Compound, Symmetry, System, experimental value, Functional, Result
ordered Hf0.4Ti0.6N, I4/mmm, [001] axis strained uniaxially by +3.6%, -, GGA-PBE, unit-cell parameter a 3.089 Å; unit-cell parameter c 22.66 Å; crystal density 8.766 g/cc; average nearest-neighbor distance ⟨dNN⟩ 2.153 Å; shortest N nearest-neighbour distance 2.093 Å; d_max from N to its first coordination shell 2.457 Å
NiAs-type chromium monoantimonide, -, 2.5 GPa, CrSb (P63/mmc) at ambient pressure: volume = 19.88 Å³/atom (diffraction), LDA, volume per atom 18.1 Å^3/atom
lanthanum orthotantalate, Cmc2_1, (001) plane strained biaxially by -1.2%, unstrained LaTaO4 (Cmc21): volume = 13.63 Å³/atom (diffraction), GGA-PBE, volume per atom 13.9 Å^3/atom
cadmium gallium sulfide, Fd-3m, -, -, PET-OMat-S (machine-learned potential), lowest optical phonon frequency at Γ (imaginary shown as negative) 67.01 1/cm